Compound	Symmetry	Case	Method	Remark	Result	lab value
ordered Si₀.₂₅Ge₀.₇₅	P3m1, #156	-1.5% biaxial strain in the (0001) plane	DFT-r2SCAN	-	total energy per atom referenced to zero strain 6.400 meV atom⁻¹; mean in-plane normal stress in the tension-positive convention -3.192 GPa	-
Ba₂SrHf₃O₉	P4/mmm, #123	-	DFT-PBE	doubtful	reciprocal of the direction-averaged inverse hole effective mass 1.194 m0	-
WCrAs2Cl2	P-6m2	-	DFT-r2SCAN	-	net magnetic moment μ 0.24 μ_B/atom	-
ordered Sc₀.₆₂₅In₀.₃₇₅N	Pmm2, #25	-	PW91	-	electron effective mass 0.35 m0	-
layered Li2MnO3	C2/m	+1.6% uniaxial strain along [010]	CHGNet 0.3.0 (machine-learned potential)	-	total energy per atom referenced to zero strain 1.033 meV atom⁻¹; uniaxial stress (tension positive) 2.413 GPa	-
RhCo	R-3m, #166	+3% biaxial strain in the (0001) plane	DFT-PBE	-	cell parameter a 2.720 Å; unit-cell parameter c 12.51 Å; ρ_calc 10.06 g/cm³; mean distance to the closest neighbouring atom 2.610 Å; d_min(Rh–first shell) 2.610 Å; longest Rh–neighbour distance in the first coordination sphere 2.720 Å	-
MgO	Fm-3m	-	DFT-PBE	-	volume per atom 9.6 Å³ per atom	volume 9.34 Å³/atom (300 K, diffraction)
FeNiB₂	Pmc2₁, #26	+1.6% uniaxial strain along [010]	DFT-PBEsol	-	longest B–neighbour distance in the first coordination sphere 2.163 Å; mean lateral strain ε_lat -0.501 %	-
SnSSe	-	two-dimensional crystal	DFT-PBE	-	cell parameter a 3.785 Å; mean distance to the closest neighbouring atom 2.657 Å; separation of the outermost nuclei along the surface normal 3.074 Å	-
B2 MgLa	-	-3% biaxial strain in the (001) plane, other dimensions held	PBE+D3(BJ)	-	near-Fermi-level density of states (DOS, window half-width ≈ 0.2 eV) 0.939 states/eV per atom; avg. Fermi velocity v_F 4.124 10⁵ m/s; mean in-plane normal stress in the tension-positive convention -2.721 GPa	-
Co₂PdFe	P2₁/m, #11	-	DFT-r2SCAN	doubtful: it includes the strain energy of another functional's geometry	E_f 0.04 eV per atom	-
Hg3S2Se	C2	+2% biaxial strain in the (001) plane	PBE+D3(BJ)	-	volume per atom 25.3 Å³ per atom	-
In₄TeSeS₂	-	two-dimensional crystal, -1% uniaxial strain in its plane, at right angles to a shortest lattice vector	SevenNet-0 (machine-learned potential)	-	total energy per atom referenced to zero strain 0.384 meV atom⁻¹; uniaxial stress as force per unit width (positive for tension) -0.343 N/m	-
ordered Mg₀.₇₅Zn₀.₂₅O	P4/mmm, #123	-	SevenNet-l3i5+D3(BJ) (machine-learned potential)	-	volume per atom 9.5 Å³ per atom	-
NdLaCo₁₀	Pmmm, #47	-0.5% biaxial strain in the (100) plane	DFT-PBE	-	maximum local spin moment 2.671 Bohr magnetons; total energy per atom referenced to zero strain 14.09 meV atom⁻¹; mean in-plane normal stress in the tension-positive convention -0.798 GPa	-
Ge2ZrNbO6	Pmm2	-	MACE-MPA-0 (machine-learned potential)	-	E_f -2.18 eV per atom	-
Ca₃BN₃	P4/mmm, #123	-	DFT-PBEsol	-	calculated direct gap E_g,dir 0.490 eV	-
TiNbN₂	P4/mmm, #123	-2% uniaxial strain along [100]	MACE-MPA-0 (machine-learned potential)	-	total energy per atom referenced to zero strain 3.002 meV atom⁻¹; uniaxial stress (tension positive) -4.681 GPa	-
manganese dioxide (MnO₂)	P4₂nm, #102	at 12 GPa	MACE-MPA-0 (machine-learned potential)	-	volume per atom 9.2 Å³ per atom	MnO2 (P42/mnm) at ambient pressure: volume 9.21 Å³/atom (diffraction)
ReMoS₄	-	two-dimensional crystal, on the lattice of ReMoSe4	DFT-r2SCAN	-	work function 4.56 eV	-
Fe3GaB	Pm-3m	no spin	DFT-PBEsol	doubtful	near-Fermi-level density of states (DOS, window half-width ≈ 0.4 eV) 1.513 states/eV per atom	-
YGaAlN₃	Cm, #8	-	DFT-PBE	-	reciprocal of the direction-averaged inverse hole effective mass 1.246 m0; G_H 66.73 GPa; polycrystalline Young's modulus (Hill) 175.0 GPa; polycrystalline Poisson's ratio ν (Hill average) 0.312; isotropic aggregate V_P 7.116 km/s	-
WMo3S3Se5	P3m1	+2.4% biaxial strain in the (0001) plane, other dimensions held	PBE+D3(BJ)	-	electron effective mass 0.78 m0	-
InGaAsSb	Pmm2	at 3 GPa	DFT-PBE	-	longest Ga–neighbour distance in the first coordination sphere 2.627 Å; volumetric strain -5.409 %	-
Nb2CB	R-3m	-	SevenNet-l3i5 (machine-learned potential)	without LO-TO splitting	highest-frequency Γ mode without LO–TO splitting 696 1/cm	-
SBr	Aea2, #41	-	DFT (LDA)	-	calculated bandgap 1.80 eV	-
BaIn2SbP	P63mc	-	MACE-MPA-0 (machine-learned potential)	-	E_f -0.50 eV per atom	-
Ge2SbGaSe5	P3m1	-	PET-MAD-S 1.6 (machine-learned potential)	doubtful: it includes the strain energy of another functional's geometry	E_f -0.27 eV per atom	-
BiPTa₂O₄S₄	Cm, #8	-	DFT-PBEsol	-	ρ_calc 5.807 g/cm³; mean distance to the closest neighbouring atom 2.052 Å; cell parameter a 11.19 Å; unit-cell parameter b 6.682 Å; unit-cell parameter c 6.990 Å; β (conventional cell) 119.7 °	-
Ga₅AlNSb₅	Cm, #8	-	SevenNet-0 (machine-learned potential)	without LO-TO splitting	highest-frequency Γ mode without LO–TO splitting 369 1/cm	-
gallium phosphide (GaP)	-	on the lattice of AlP	DFT-PBE	-	static dielectric constant κ 12.9	unstrained GaP (zincblende, F-43m): static permittivity 11.1 (300 K)
nickel (Ni)	-	-	DFT-r2SCAN	-	stiffness matrix element C12 169.7 GPa; stiffness matrix element C44 137.8 GPa; maximum local spin moment 0.767 Bohr magnetons; polycrystalline Poisson's ratio ν (Hill average) 0.294; isotropic aggregate V_P 6.140 km/s; transverse acoustic velocity v_T in polycrystalline form 3.318 km/s	C12 154.8 GPa (single crystal, 4 K, 10 MHz pulse-echo), C44 130.9 GPa (single crystal, 4 K, 10 MHz pulse-echo), ordered moment 0.62 μB (for Ni, neutron scattering), Poisson's ratio 0.31 (polycrystal, 295 K), longitudinal speed of sound 5.48 km/s, transverse speed of sound 3 km/s (approximate)